Simulation summary

Task: estimate the HSE06+D3 result for orthorhombic perovskite AgNbO₃ in Pbcm, #57.
Answer: formation energy -1.9 eV/atom

Task: estimate the rev-vdW-DF2, Reuss's bound, as under hydrostatic pressure result for Y-124 (Ba₂YCu₄O₈).
Answer: bulk modulus 111 GPa
In the lab, it shows a bulk modulus of 120 GPa (adiabatic).

Q: What does MS2 give for α-BeH₂?
A: The lattice constant a is 4.083 Å, the lattice constant b is 8.888 Å and the lattice constant c is 7.599 Å.
Experimentally, it has a = 4.16, b = 9.082, c = 7.707 Å (diffraction, on the paper's own axes).

Q: What does rVV10 give for CsOs2O6 in Fd-3m?
A: The formation energy is -1.4 eV/atom.

Q: What does r2SCAN+D3 give for hexagonal Ti₂InC in P6₃/mmc, #194 (remark: without LO-TO splitting)?
A: The highest zone-center phonon is 644 cm-1.

Task: estimate the DFT-PBEsol result for orthorhombic KCN in Pmmn, #59.
Answer: bulk modulus 17 GPa
In experiments on KCN (cubic, Fm-3m), the bulk modulus is 14.3 GPa (single crystal, 298 K, derived from single-crystal elastic constants).

Q: What does RPBE give for orthorhombic BaGd₂ZnO₅ in Pnma, #62?
A: The lattice constant a is 12.677 Å, the lattice constant b is 5.862 Å and the lattice constant c is 7.309 Å.
Experiment gives BaGd2ZnO5 (Pnma) a = 12.497, b = 5.776, c = 7.16 Å (diffraction, on the paper's own axes).

Q: What does PBE0 give for orthorhombic Ir₂S₃ in Pbcn, #60?
A: The volume is 16 Å³/atom.

Task: estimate the AM05 result for cubic Cs₂KMnF₆ in Fm3̄m, #225.
Answer: lattice constant a 9.103 Å
When it is measured, a = 9.067 Å (single crystal, single-crystal X-ray diffraction).

Q: What does revPBE+D3 give for orthorhombic TbMnO₃ in Pnma, #62 (remark: 4f levels left out)?
A: The calculated band gap is 0.6 eV.
As measured, it has a smallest direct gap of 1.7 eV (single crystal, 295 K, ellipsometry).

Task: estimate the AM05 result for 1T-TiSe2 in P-3m1.
Answer: formation energy -1.1 eV/atom

Q: What does RPBE give for D0a NbNi₃?
A: The formation energy is -0.3 eV/atom.
In the lab, it shows a formation enthalpy of -127.2 kJ/mol (powder, calorimetry).

Task: estimate the LC-ωPBE result for tetragonal Pb₄Ga₄GeS₁₂ in P4̄2₁c, #114 (single point on the r2SCAN geometry).
Answer: calculated band gap 7.7 eV
Experimentally, it has a band gap of 2.35 eV (optical spectrum).

Q: What does SCAN give for skutterudite IrAs₃?
A: The lattice constant a is 8.468 Å.
As measured, IrAs3 (Im-3) has a = 8.469 Å (skutterudite, 298 K).

Q: What does RPBE give for monoclinic EuPO₄ in P2₁/c, #14?
A: The elastic constant C33 is 83.8 GPa, the elastic constant C44 is 37.9 GPa and the elastic constant C66 is 39.5 GPa.

Q: What does r2SCAN+rVV10 give for cubic RhSb₃ in Im3̄, #204?
A: The cohesive energy is 3.99 eV per atom.

Q: What does DFT-r2SCAN give for Heusler Pd₂HfGa?
A: The volume is 16 Å³/atom.

Task: estimate the DFT-r2SCAN result for cubic Ni₂NbAl in Fm3̄m, #225.
Answer: lattice constant a 5.946 Å
In the lab, it shows a = 5.976 Å (experimental value quoted from da Rocha et al.).

Task: estimate the vdW-DF2 result for cubic YB₆ in Pm3̄m, #221.
Answer: lattice constant a 4.123 Å
In the lab, it shows a = 4.08 Å (CaB6 type).

Task: estimate the DFT-r2SCAN result for tetragonal TlGaTe₂ in I4/mcm, #140.
Answer: volume 32 Å³/atom
Experiment gives it a volume of 30.48 Å³/atom (diffraction).

Task: estimate the SCAN result for hexagonal Ta₄AlC₃ in P6₃/mmc, #194.
Answer: isotropic shear modulus 158 GPa, isotropic Young's modulus 392 GPa, isotropic Poisson's ratio 0.240, elastic constant C11 467 GPa, elastic constant C12 162 GPa and elastic constant C13 156 GPa
As measured, it has a shear modulus of 132 GPa (β, 413 MAX phase), a Young's modulus of 324 GPa and a Poisson's ratio of 0.23 (β).

Q: What does RPBE give for rock-salt NiO?
A: The longitudinal speed of sound is 6.42 km/s, the transverse speed of sound is 3.31 km/s and the Debye temperature is 518 K.
When it is measured, the longitudinal speed of sound is 6.6 km/s (293 K), the transverse speed of sound is 3.65 km/s (298 K) and the Debye temperature is 579 K (298 K, from elastic constants, sound velocities).

Q: What does DFT-HSE06 give for CdI2-type TiCl₂ in P3̄m1, #164?
A: The calculated band gap is 2.7 eV.

Task: estimate the rVV10 result for zircon-type DyVO₄.
Answer: volume 14 Å³/atom
As measured, DyVO4 (I41/amd) has a volume of 13.34 Å³/atom (diffraction).